crystal, symmetry, system, functional, result, lab value
monoclinic CaSb2, "P21/m, monoclinic", -, r²SCAN, "ωp 2.0 eV; vF,rms 0.51 ×10⁶ m/s; N_↑(EF) + N_↓(EF) 0.17 per eV per atom; electron-phonon coupling strength 0.57; electron-phonon coupling parameter for transport 0.60; energy below which phonons contribute 50% of the transport coupling constant λtr 7.0 meV", "electron–phonon coupling constant 0.458 (monoclinic, single crystal, by McMillan's formula, specific heat and Tc)"
tetragonal YAgSb2, "P4/nmm, tetragonal", -, PBEsol+SOC, bulk resistivity at room temperature 23.0 uOhm cm, -
monoclinic Cu2WO5, "C2/m, monoclinic", -, r²SCAN, percent change in lattice parameter a per 1% change in volume 0.27; axial strain εb (%) at a volume strain of 1% 0.42; percent change in lattice parameter c per 1% change in volume 0.62, -
α-quartz-type GaAsO4, "P3121, trigonal", temp. 600 K, r²SCAN, a-axis κph within one 100 nm crystallite 1.4 W/m-K; b-axis κph within one 100 nm crystallite 1.4 W/m-K; intragrain lattice thermal conductivity along c for a grain size of 100 nm 2.3 W/m-K, -
trigonal ordered Cd0.5Zn0.5Se, "P3m1, trigonal", valence-band holes, r2SCAN+SOC, highest power factor normalised by the relaxation time at 300 K 5.5 ×10¹⁰ W/(m K² s); highest power factor normalised by the relaxation time at 600 K 17 ×10¹⁰ W/(m K² s); highest power factor normalised by the relaxation time at 900 K 34 ×10¹⁰ W/(m K² s), -
monoclinic Ca2LaSbO6, "P21/c, monoclinic", free carriers (electrons), HSE06+SOC, highest power factor normalised by the relaxation time at 300 K 11 ×10¹⁰ W/(m K² s); highest power factor normalised by the relaxation time at 600 K 33 ×10¹⁰ W/(m K² s); highest power factor normalised by the relaxation time at 900 K 53 ×10¹⁰ W/(m K² s), -
luzonite-type In0.25Ga0.75P, "P-43m, cubic", 2p3/2 core orbital of gallium, HSE06, EB measured from E_VBM 1113.55 eV, -
α-NbO(PO4), -, free carriers (electrons), HSE06+SOC, absolute Seebeck coefficient S(T = 300 K) at doping level N = 1e+18 cm⁻³ -688 uV/K; absolute Seebeck coefficient S(T = 300 K) at doping level N = 1e+19 cm⁻³ -490 uV/K; absolute Seebeck coefficient S(T = 300 K) at doping level N = 1e+20 cm⁻³ -295 uV/K; absolute Seebeck coefficient S(T = 300 K) at doping level N = 1e+21 cm⁻³ -128 uV/K, -